First-principles data

LuYTa2O8 (C2) was studied in r²SCAN, where its incompressibility equals 169 GPa.
Within GW (G₀W₀@PBEsol), 1T-HfSe2 (P-3m1, trigonal) ((0001) plane strained biaxially by +1%) is found to have a computed energy gap of 0.91 eV. In experiments on unstrained HfSe2 (1T octahedral layered, P-3m1), the band gap is 1.13 eV.